Simulation summary

PBEsol predicts that In (I4/mmm) has a resistivity from phonons at 300 K (in the basal plane) of 7.558 μΩ cm, a resistivity from phonons at 300 K (along c) of 8.079 μΩ cm, an electron-phonon coupling constant λ of 0.926 and an electrons' mean free path at 300 K of 9.433 nm. When it is measured, the resistivity is 8.33 μΩ cm (in the basal plane, 298 K), the resistivity is 8 μΩ cm (tetragonal, single crystal, along c, 298 K) and the electron–phonon coupling constant is 0.805 (inversion of superconducting tunnelling spectra).
PBEsol gives purple gold (AuAl2) (+2% biaxial strain in the (001) plane) a resistivity from phonons at 300 K (in the basal plane) of 6.057 μΩ cm, a resistivity from phonons at 300 K (along c) of 6.433 μΩ cm, an electron-phonon coupling constant λ of 0.342 and an electrons' mean free path at 300 K of 17.98 nm. In the lab, unstrained AuAl2 (Fm-3m) shows a resistivity of 8 μΩ cm. In the lab, unstrained AuAl2 (face-centred cubic, Fm-3m) shows a resistivity of 7.9 μΩ cm.